Cu1 Ge5 Ni4 Sc1 Ti4 (R3m) | hybrid DFT (HSE06) | volume: 15.2 Å3/atom
Ga1 Nb1 O12 Sb1 Sc1 Ti2 (Cm) | DFT (r2SCAN) | volume: 11.0 Å3/atom
Ba1 K2 Ni1 O8 V2 (P-3m1) | r2SCAN+rVV10 | volume: 13.9 Å3/atom
copper oxide Cu7O8 (Immm) | DFT (r2SCAN) | volume: 12.2 Å3/atom
strontium calcium tin silicide SrCaSnSi2 (Pnma) | DFT (r2SCAN) | volume: 25.2 Å3/atom
V2SiAs (P-6m2) | DFT (r2SCAN) | volume: 15.1 Å3/atom
Ni-Be-Ga compound Ni2Be2Ga (I4/mmm) | DFT (r2SCAN) | volume: 9.9 Å3/atom
manganese iron titanium oxide MnFe2TiO6 (Pna21) | r2SCAN+U | volume: 11.3 Å3/atom
CaGa2O4 (Pmmn), no spin | DFT (r2SCAN) | volume: 11.8 Å3/atom; vs expt.: CaGa2O4 (P21/c): volume = 13.29 Å³/atom (diffraction)
ordered ZnSe0.875S0.125 (F-43m) | r2SCANh | volume: 22.3 Å3/atom
C1 Mg1 N2 (R-3m) | r2SCAN+rVV10 | volume: 10.8 Å3/atom
niobium gallium silicide NbGaSi (I41/amd) | r2SCAN+D4 | volume: 15.3 Å3/atom
Al4 As7 Ga2 Li1 Sn1 (R3m) | DFT (r2SCAN) | volume: 23.5 Å3/atom
As1 B1 Si1 (Imm2) | DFT (r2SCAN) | volume: 15.7 Å3/atom
HfZr2N (Cmc21) | DFT (r2SCAN) | volume: 17.9 Å3/atom
Bi1 Sb1 Se4 (Cm) | r2SCAN+rVV10 | volume: 27.6 Å3/atom